{"formula": "Mg4Ca3Si4(121) surface", "sg": "Immm, orthorhombic", "xc": "PET-MAD", "transition-state energy for H2 dissociation (MLIP energies and geometries) [eV]": 0.26, "machine-learned force field (MLFF) energy of side-by-side H2 dissociation products at MLFF-optimized geometries [eV]": -0.29}
{"formula": "H3C–Si–O–Si–H surface dimer under +1.5% strain", "xc": "VASP (PBE, half hole)", "ΔBE(O 1s) [eV]": -1.15}
{"formula": "NaCl-type zirconium monosulfide", "xc": "r2SCAN+rVV10", "density ρ [g/cc]": 5.79, "decomposition energy (negative if stable) [meV/atom]": 299, "E_coh [eV/atom]": 6.14, "density of states at the Fermi energy [per eV per atom]": 0.65}
{"formula": "NiSrSi(100) surface", "sg": "Pnma, orthorhombic", "case": "ISPIN = 1", "xc": "r2SCAN meta-GGA", "work function φ [eV]": 3.72}
{"formula": "Pt2ThK", "sg": "Pmmn, orthorhombic", "xc": "r2SCAN+rVV10", "net magnetic moment μ [Bohr magnetons per atom]": 0.00}
{"formula": "W2AlLiO8", "sg": "C2/c, monoclinic", "xc": "NEVPT2", "Cr³⁺ ⁴T2 band energy [eV]": 2.03, "Cr³⁺ ⁴T1(F) band energy [eV]": 3.09}
{"formula": "DyRbO2", "sg": "R-3m, rhombohedral", "case": "N incorporated on the O sublattice (NO)", "xc": "r2SCAN, against HSE06's band edges", "remark": "4f levels left out", "distance of the deepest charge transition level from the closer band edge [eV]": 2.43, "position of the defect's donor level below E_CBM [eV]": 3.63, "energy of the defect's acceptor level (E_VBM = 0) [eV]": 2.43}
{"formula": "Cu3Au/Ir(111) system at a strain of +1.5% and a temperature of 400 °C", "xc": "Our DFT code (PBE)", "lowest swap energy with the first subsurface layer [eV]": 0.94, "ΔE for CO adsorption [eV]": -0.912, "M-CO stretch of top-site CO [cm⁻¹]": 400, "C–O stretch frequency of on-top CO [cm⁻¹]": 2053}
{"formula": "TbNa3Cl6", "sg": "Pca2_1, orthorhombic", "xc": "r2SCAN meta-GGA", "density ρ [g/cc]": 2.82, "decomposition energy (negative if stable) [meV/atom]": 5}
{"formula": "SmScB2O6", "sg": "R-3, rhombohedral", "xc": "r2SCAN meta-GGA", "heat of formation [eV/atom]": -3.29}
{"formula": "GaSb, doped with 10^19.26 cm⁻³ Zn, grown at 415 °C with anion share 0.55 and 10^−4 bar of hydrogen, annealed at 350 °C", "xc": "HSE (33% exact exchange) defect energies in mass action", "log₁₀(p/cm⁻³)": 19.26, "decimal logarithm of the solubility in atoms per cubic centimetre": 20.29, "supersaturation Δμ [eV]": -0.412}
{"formula": "Ni2LaSrN2(001) surface", "sg": "P-4m2, tetragonal", "case": "different surface termination", "xc": "r2SCAN meta-GGA", "surface energy γ [J/m²]": 1.55}
{"formula": "K2PtN3O6Cl3", "sg": "P2_1/m, monoclinic", "xc": "HSE06 hybrid DFT", "theoretical Eg^dir [eV]": 4.09}
{"formula": "AlTlSiS4(100) surface", "sg": "P2, monoclinic", "case": "atoms: as cut", "xc": "r2SCAN meta-GGA", "IE (semilocal DFT) [eV]": 3.51, "electron affinity at the semilocal level [eV]": 1.11}
{"formula": "SrCu2Se2", "sg": "Pnma", "xc": "r2SCAN meta-GGA", "volume [Å³/atom]": 20.4}
{"formula": "Zn2Rh3Ge(100) surface", "sg": "Cmmm, orthorhombic", "xc": "RPBE", "DFT-RPBE adsorption energy E_ads of H [eV]": -0.25, "RPBE-calculated adsorption energy E_ads for CH3 [eV]": 1.11, "difference in adsorption energy (H minus CH3) calculated with the RPBE functional [eV]": -1.36}
{"formula": "LiAl3O8B2", "sg": "P2_1/m, monoclinic", "xc": "r2SCAN, under hydrostatic pressure", "hydrostatic bulk modulus [GPa]": 159}
{"formula": "NbVF6", "sg": "P-1", "xc": "r2SCAN meta-GGA", "net magnetic moment μ [Bohr magnetons per atom]": 0.50}
{"formula": "Si knocked out of GaP at +2.5% strain", "xc": "Our DFT code (PBE, frozen lattice)", "minimum kinetic energy an atom needs to be displaced from its lattice site [eV]": 8.74, "Ea (return) [eV]": 1.36}
{"formula": "AlOI (aluminum oxide iodide)", "sg": "Pca2_1, orthorhombic", "xc": "r2SCAN+D4", "heat of formation [eV/atom]": -2.12}
{"formula": "KAuF6 (potassium hexafluoroaurate(V))", "sg": "R-3m, rhombohedral", "xc": "r2SCAN+rVV10", "volume [Å³/atom]": 14.5, "experiment": "volume 14.83 Å³/atom (diffraction)"}
{"formula": "CuGaO2 containing 10^20.7 Mg atoms/cm³, grown at 800 °C, anion richness 0.7 (0 = anion-poor, 1 = anion-rich) and copper share 1", "xc": "Our DFT code (r2SCAN)", "log₁₀(p/cm⁻³)": 19.68, "acceptor depth [eV]": 0.452, "decimal logarithm of the compensation charge density in cm⁻³": 13.85}
{"formula": "pyrochroite manganese dihydroxide", "xc": "r2SCAN+rVV10", "volume [Å³/atom]": 8.7, "experiment": "volume 8.20 Å³/atom (300 K, diffraction)"}
{"formula": "LaPd2Si2", "sg": "I4/mmm", "xc": "r2SCAN meta-GGA", "net magnetic moment μ [Bohr magnetons per atom]": 0.00}